rocksalt NbC, -0.8% biaxial strain in the (001) plane by revPBE => electronic DOS in a window of about ±0.2 eV centered on the Fermi energy 0.368 states/eV per atom, average electron speed at the Fermi level 8.047 10⁵ m/s, strain energy E_s 3.327 meV/atom, avg. in-plane stress (+ = tension) -5.745 GPa
CsCl-type OsZr by GGA-PBEsol => free-carrier plasma energy averaged over all directions 5.197 eV, bulk resistivity × MFP, directional mean 16.75 10⁻¹⁶ Ω m², VRH Poisson's ratio 0.298, polycrystalline longitudinal elastic wave velocity v_l 5.174 km/s, transverse acoustic velocity v_T in polycrystalline form 2.777 km/s, Debye temperature from elastic constants 358.2 K
rhombohedral Al4C3, -0.8% biaxial strain in the (0001) plane by PET-OMat-S (machine-learned potential) (remark: without LO-TO splitting) => highest-frequency Γ mode without LO–TO splitting 823 1/cm [expt.: unstrained Al4C3 (R-3m): highest zone-centre phonon = 864.4 cm⁻¹ (powder, Raman)]
gamma-TiAl in P4/mmm by GGA-PBE => volume 16 Å3/atom
rocksalt CaS by GGA-PBEsol => volume 22 Å3/atom [expt.: volume = 23.03 Å³/atom (diffraction)]
Zn2SrAs2 in P-3m1 by PET-OMAD-S (machine-learned potential) => bulk modulus B_0 58 GPa
rock-salt ZrN in Fm-3m, at 7.5 GPa by GGA-PBEsol => resistivity ρ at 300 K 10 μΩ cm [expt.: ZrN (Fm-3m) at ambient pressure: resistivity = 21.1 μΩ cm (298 K)]
HT-CoLiO2 by GGA-PBEsol => bulk modulus B_0 160 GPa [expt.: bulk modulus = 149 GPa (powder, high-pressure X-ray diffraction)]